Task: estimate the r²SCAN result for ZrMnO<sub>3</sub> (R3c, No. 161).
Answer: maximum local magnetic moment 4.09 μ_B, magnetisation μ<sub>0M</sub> 0.00 T and energy of the lowest non-ferromagnetic order relative to the ferromagnetic state -48 meV per magnetic atom

Q: What does GGA-PBE give for PdMnGe (P-62m, No. 189)?
A: The maximum local magnetic moment is 3.43 μ_B, the magnetisation μ<sub>0M</sub> is 0.84 T, the absolute spin polarisation at the Fermi level is 49 % and the energy of the lowest non-ferromagnetic order relative to the ferromagnetic state is 87 meV per magnetic atom.
Experiment gives it a saturation moment per atom of 1.167 μB (powder, 6 K, saturation magnetization).

Q: What does r2SCAN+U give for Ti<sub>2</sub>NaO<sub>4</sub> (P2<sub>1</sub>/m, No. 11) (remark: the magnetic order is undecided)?
A: The maximum local magnetic moment is 0.57 μ_B, the magnetisation μ<sub>0M</sub> is 0.13 T and the energy of the lowest non-ferromagnetic order relative to the ferromagnetic state is 0.0 meV per magnetic atom.

Task: estimate the r²SCAN result for Co2NiAl (P4/mmm).
Answer: maximum local magnetic moment 1.72 μ_B, magnetisation μ<sub>0M</sub> 0.00 T, absolute spin polarisation at the Fermi level 0.0 % and energy of the lowest non-ferromagnetic order relative to the ferromagnetic state -2 meV per magnetic atom